With DFT (PBEsol), we obtain for a neutral sulfur antisite on the selenium site (S_Se) in a sheet of HfSSe (36-atom cell, chemical potentials of the pure elements) a defect formation energy of -0.4 eV.
With DFT (PBEsol), we obtain for SnPbCGe (R3m, #160) (remark: doubtful: the cell and its end members may not have kept one structure) an energy of mixing from Pb2CGe and Sn2CGe in the R3m structure of -104.3 meV/atom.
With DFT (PBE), we obtain for the PdNiGeSi (110) surface (Pmm2, #25) (slab thickness = 4.7 Å) a work function of 4.7 eV.
Calculations on a neutral vacancy on the silicon sublattice (V_Si) (site 2 of 2) in Nb2Si3C5 (Cm, #8) (supercell of 30 atoms) with DFT (PBEsol) yield a density of states within about 0.4 eV of the Fermi level of 0.304 states/eV per atom.
With DFT (PBEsol), we obtain for a neutral indium antisite on the titanium site (In_Ti) in ZrTiInN (P-6m2, #187) (supercell of 32 atoms) a density of states within about 0.4 eV of the Fermi level of 0.484 states/eV per atom.
When undoped MnF2 (rutile, P42/mnm) is measured, the band gap is 9.0 eV. With r2SCAN meta-GGA, we obtain for a bismuth dopant on a manganese site (Bi_Mn) in rutile manganese(II) fluoride (P4_2/mnm, #136) (on 1 of 8 sublattice sites) (remark: doubtful) a calculated widest gap near the Fermi level of 1.473 eV.
Calculations on SnGeSb2 (R3m, #160) with DFT (PBEsol) yield a lattice constant a of 4.837 Å, a lattice constant c of 18.43 Å, a density of 5.801 g/cm³, a mean distance to the nearest neighbour of 2.761 Å and a shortest distance between two atoms of 2.706 Å.
Calculations on the Cs2MgCdBr6 (10-10) surface (P-3m1, #164) (slab thickness = 13.1 Å) with DFT-LDA yield an electron affinity of 2.8 eV.
Calculations on the PbGe (110) surface (F-43m, #216) (slab thickness = 4.6 Å) with DFT (PBE) yield a mean distance to the nearest neighbour of 2.764 Å, a distance between the film's outermost nuclei of 2.941 Å and a shortest distance between two atoms of 2.764 Å.
When TiO2 (rutile, P42/mnm) is measured, the mean surface energy is 2.2 J/m² (anhydrous surface). With rigid-ion Morse (force field), we obtain for the (110) surface of rutile TiO2 (P42/mnm) (9.6 Å film) a surface energy of 1.7 J/m2.
Calculations on ScInSe3 (P3m1, #156) with DFT-LDA yield a mean electron mass of 0.16 m_e.
Calculations on a neutral potassium antisite on the bismuth site (K_Bi) in Laves phase KBi2 (24-site supercell, μ_Bi at the Bi-rich limit) with PET-OMat-S (machine-learned potential) yield a defect formation energy of 1.0 eV.
Calculations on the δ-Al3Ni2 (0001) surface (slab thickness = 9.8 Å) with PBE+D2 yield a work function of 4.0 eV.
Calculations on a cobalt dopant on a manganese site (Co_Mn) in MnPdGe (P-62m, #189) (on 1 of 9 sublattice sites) with DFT (PBEsol) yield a substitution energy of 0.4 eV.
Calculations on MgHg4S5 (I-4m2, #119) with MACE-MPA-0 (machine-learned potential) yield a bulk modulus of 49 GPa.
Measurements on Rb2TeCl6 (Fm-3m) find an optical gap of 2.38 eV (300 K, diffuse reflectance). With HSE06@PBE, we obtain for vacancy-ordered double perovskite Rb2TeCl6 (Fm-3m) a calculated band gap of 3.4 eV.
Calculations on Ga3Al2As3P2 (Cm, #8) with DFT (PBE) yield a hole mass (harmonic mean over directions) of 0.174 m_e and an energy of mixing from Ga3Al2P5 and Ga3Al2As5 in the Cm structure of 10.13 meV/atom.
With MACE-MPA-0+D3(BJ) (machine-learned potential), we obtain for a zinc dopant on a lithium site (Zn_Li) (site 2 of 3) in Li5NbO5 (C2/m, #12) (on 1 of 15 sublattice sites) a substitution energy of 2.2 eV.
Calculations on the (11-20) surface of PbCdSeTe (R3m) (4.4 Å film) with DFT-LDA yield an electron affinity of 3.5 eV.
With DFT (PBEsol), we obtain for N substituting for O (next to 1 In and 3 Zn) in MgZn2In2O6 (R3m) (16.7% N) a lattice constant a of 3.394 Å, a lattice constant c of 41.79 Å, a mean distance from the doped site to its 4 nearest neighbours of 2.066 Å and a change in volume per atom of -1.130 %.
Experimentally, Ni (Fm-3m) has an ordered moment of 0.6 μB (fcc, for Ni, 0 K, neutron diffraction). With DFT-LDA, we obtain for nickel (Ni) (Fm-3m, #225) a density of states within about 0.4 eV of the Fermi level of 1.531 states/eV per atom, a spin polarisation near the Fermi level of -66.28 % and a largest spin moment on one atom of 0.664 μB.
With MACE-MPA-0 (machine-learned potential), we obtain for a neutral vacancy on the copper sublattice (V_Cu) in stannite-type CZTSe (32-atom cell, chemical potentials of the pure elements) a defect formation energy of 0.4 eV.
Calculations on RuSeTe (Pmn21) with DFT (PBE) (remark: doubtful) yield a mean electronic relative permittivity of 20.28 and a long-wavelength refractive index (mean over directions) of 4.503.
With DFT (PBEsol), we obtain for Cu2SiO4 (I4_1/amd, #141) an energy of formation of -1.4 eV/atom.
With PET-OMAD-S (machine-learned potential), we obtain for AlGa3O6 (Cm, #8) a volume of 10 Å³/atom.
With BLYP, we obtain for Ga substituting for Cd in CdO (P42/mnm) (1 in 16) a calculated gap between filled and empty levels of 0.000 eV.
Calculations on a sheet of Sn2GeSe6 (R-3, #148) (layer count 3) with HSE06 hybrid DFT yield a calculated smallest direct gap of 1.161 eV.
With r2SCAN+D3(BJ), we obtain for a neutral magnesium interstitial (Mg_i) in face-centered cubic magnesium (supercell of 27 atoms) a density of states within about 0.4 eV of the Fermi level of 0.388 states/eV per atom.
With BLYP, we obtain for NbTi3O8 (Cmmm, #65) a density of states within about 0.4 eV of the Fermi level of 0.369 states/eV per atom.
With DFT (PBE), we obtain for the fluorite-type Al2Cu (110) surface (slab thickness = 16.4 Å) a mean distance to the nearest neighbour of 2.500 Å, a distance between the film's outermost nuclei of 14.35 Å and a shortest distance between two atoms of 2.491 Å.
With SevenNet-0+D3(BJ) (machine-learned potential), we obtain for a neutral fluorine interstitial (F_i) in calcium fluoride (CaF2) (Fm-3m, #225) (24-site supercell, μ_F at the F-rich limit) a defect formation energy of 0.2 eV.
With rev-vdW-DF2, we obtain for the MnCu (10-10) surface (R-3m, #166) (slab thickness = 4.9 Å) (remark: doubtful) a density of states within about 0.2 eV of the Fermi level of 1.374 states/eV per atom.